Calculated properties

We ran DFT-HSE06 on tetragonal germanium disulfide (I4̄2d) (fixed SiS₂ cell) and found that its calculated minimum direct band gap is 3.865 eV.
We ran r2SCAN+SOC on Ba₂GaSi₃ (Pmm2) and found that its density of states within about 0.2 eV of the Fermi energy is 0.435 states/eV per atom.
We ran r2SCAN+SOC on ordered CdSe₀.₅Te₀.₅ (I4̄2d) and found that its mean atomic volume is 32 Å^3/atom.
When Ag₂Pb₂S₃ (C2/m) is calculated with LC-ωPBE, the frequency of the lowest Γ-point optical mode (negative values denote imaginary frequencies) is -76.75 1/cm.
We ran DFT-r2SCAN on BaCu2VS4 (I222) and found that its heat of formation is -1.1 eV/atom.
Measurements on Cd0.4Zn0.6Te (alloy, zinc blende, F-43m) find an optical gap of 1.7 eV (film, direct; thermally evaporated, annealed at 400 C in Ar, UV-VIS-NIR spectroscopy). When ordered Cd₀.₄Zn₀.₆Te (I4̄m2) (fixed Mg₂Zn₃Te₅ cell) is calculated with B3PW91, the calculated band gap is 2.2 eV.
We ran DFT-PBEsol on YPt₃Ga₄ (P4/mmm) and found that its calculated band gap is 0.0 eV.
When Cu₄Fe₂SiGeS₈ (Pm) is calculated with BEEF-vdW (remark: doubtful: it includes the strain energy of another functional's geometry), the heat of formation is -0.4 eV/atom.
When Hf₂Ru₆C (Fm3̄m) is calculated with DFT-HSE06, the density of states within about 0.2 eV of the Fermi energy is 0.492 states/eV per atom.
We ran DFT-PBEsol on TiAu₄Al (Cmmm) and found that its heat of formation is -0.5 eV/atom.
When MgZn₄SeTe₄ (Imm2) (uniaxial [001] strain of -1.2%) is calculated with DFT (LDA), the E_strained − E_unstrained is 0.516 meV atom⁻¹ and the σ_uniaxial (tensile > 0) is -0.494 GPa.
As measured, unstrained Ba3Lu4O9 (R3) has a band gap of 5.64 eV (powder, diffuse reflectance). When Ba₃Lu₄O₉ (R3) ((101̄0) in-plane biaxial strain of +1.2%) is calculated with DFT-HSE06, the calculated minimum direct band gap is 4.939 eV.
We ran DFT-PBEsol on HfTiSi (P4/nmm) and found that its frequency of the lowest Γ-point optical mode (negative values denote imaginary frequencies) is 108.3 1/cm, its phonon-induced electrical resistivity parallel to the basal plane at room temperature is 28.34 micro-ohm cm, its phonon resistivity ρ_ph parallel to c at room temperature is 54.54 micro-ohm cm, its EPC constant λ is 0.441 and its electronic mean free path at room temperature is 3.864 nm.
When HfO2 (phase not stated) is measured, the band gap is 6.0 eV (gate oxide). We ran DFT-PBEsol on hafnium oxide (HfO₂) (Pbcn) and found that its calculated band gap is 4.7 eV.
When Pt₇Sb (Fm3̄m) is calculated with DFT-r2SCAN, the theoretical density is 19.41 g cm⁻³, the average nearest-neighbor distance is 2.823 Å, the unit cell dimension a is 7.984 Å and the average of the 12 shortest interatomic distances from the Sb site is 2.823 Å.
When LaTiRh₂Zn (I4̄m2) (fixed LaTiPt₂Zn cell) is calculated with DFT-r2SCAN, the density of states within about 0.2 eV of the Fermi energy is 0.665 states/eV per atom.
We ran rVV10 on iodyl fluoride (IO₂F) (Cc) and found that its frequency of the lowest Γ-point optical mode (negative values denote imaginary frequencies) is 86.37 1/cm.
We ran DFT-HSE06 on Sc₃GaInN₅ (Imm2) and found that its heat of formation is -1.2 eV/atom.
We ran SevenNet-0 (machine-learned potential) on Rb4SeSO6 (P3m1) and found that its second-order elastic constant C44 is 1.40 GPa, its highest Gamma-point phonon wavenumber of the calculated cell is 861.4 1/cm, its ν (Hill average) is 0.382, its polycrystalline P-wave velocity is 2.718 km s⁻¹, its polycrystalline transverse sound velocity is 1.187 km s⁻¹ and its θ_D from elastic constants is 141.8 K.
When Cs₂TeN₂ (R3̄m) is calculated with DFT (LDA), the electron effective mass m* is 0.87 mₑ.
When WPtCu (P4/nmm) is calculated with WC, the density of states within about 0.2 eV of the Fermi energy is 0.452 states/eV per atom.
When ordered MoGe₀.₄Si₀.₆ (P4/mmm) is calculated with DFT (LDA), the calculated band gap is 0.0 eV.
When YCuS₂ (P2/m) is calculated with PET-OMAD-S (machine-learned potential), the frequency of the lowest Γ-point optical mode (negative values denote imaginary frequencies) is 92.36 1/cm.
When NaAgBr₂ (R3̄m) is calculated with DFT-r2SCAN, the mean atomic volume is 25 Å^3/atom.
When half-Heusler ScRhTe ((001) in-plane biaxial strain of +2.25%) is calculated with optB86b-vdW, the calculated minimum direct band gap is 0.233 eV.
When Mg₂Cd₂Zn₂Se₅S (C2) is calculated with DFT-PBEsol, the electron effective mass m* is 0.12 mₑ.
When Ba₂VSbO₆ (Fm3̄m) is calculated with PET-OMat-S (machine-learned potential), the frequency of the lowest Γ-point optical mode (negative values denote imaginary frequencies) is 118.2 1/cm.
We ran DFT-HSE06 on GaBiS₃ (P2₁/m) and found that its highest Gamma-point phonon wavenumber of the calculated cell is 346.6 1/cm.
When ScAgSe2 (P3m1) is calculated with PET-OMat-S (machine-learned potential), the bulk modulus B_0 is 58 GPa.
We ran DFT-HSE06 on HgTl2PbCl4 (C2/m) and found that its calculated band gap is 2.5 eV.
When Ta₂VCo₂Ru (C2/m) is calculated with DFT-HSE06, the bulk modulus B_0 is 265 GPa.
We ran PET-OMAD-S (machine-learned potential) on NaRhSSe (R3m) and found that its frequency of the lowest Γ-point optical mode (negative values denote imaginary frequencies) is 121.3 1/cm.